Calculated properties

Experimentally, PdCu (Pm-3m) has a volume of 13.34 Å³/atom (diffraction). PdCu (No. 156) was studied in r²SCAN, where its cell volume per atom equals 13.4 Å³/atom.
NaKTeBr6 (No. 149) was studied in DD-r2SCANH, where its theoretical E_g equals 4.33 eV.
SrCaNb2N2O4 (I4mm) was studied in MS1, where its hole conductivity effective mass (directional harmonic mean) equals 1.073 mₑ.
Within LDA, V2Se3Te (No. 187) (on the lattice of Mo2Se3Te) is found to have a magnetic moment per atom of 0.20 μ_B/atom.
Ga2Al2SrBaO8 (No. 147) was studied in MACE-MPA-0 (machine-learned potential), where its Hill shear modulus equals 42.26 GPa, its aggregate Young's modulus Y (VRH) equals 109.7 GPa, its Γ-point frequency of the computational cell's topmost phonon branch equals 864.4 1/cm, its Hill-averaged Poisson ratio equals 0.298, its longitudinal wave velocity of the polycrystalline aggregate equals 5.745 km/s and its v_t (polycrystal) equals 3.084 km/s.
Within B3PW91, HgSr2O2Cl2 (No. 12) (-0.5% biaxial strain in the (001) plane) is found to have a theoretical E_g of 5.31 eV.
KZn2Cd2As3 (R-3m) was studied in SevenNet-l3i5 (machine-learned potential), where its bulk elastic modulus equals 34 GPa.
Within N12, Na2CdSiSe4 (I-42m) is found to have an enthalpy of formation of -0.71 eV/atom.
Within HSE06, ZnSiPSb (No. 9) (+0.75% biaxial strain in the (001) plane) is found to have a theoretical smallest valence-to-conduction band gap at the same k-point of 1.385 eV.
Within PBEsol, MgRbP (No. 129) is found to have a conduction-band effective mass of 0.18 mₑ.
MoMgSe4 (No. 13) was studied in LAK, where its DOS within ~0.4 eV of E_F equals 0.331 states/eV per atom.
InAlSe4 (No. 12) was studied in PBEsol+D3(BJ) (remark: doubtful: it includes the strain energy of another functional's geometry), where its enthalpy of formation equals -0.49 eV/atom.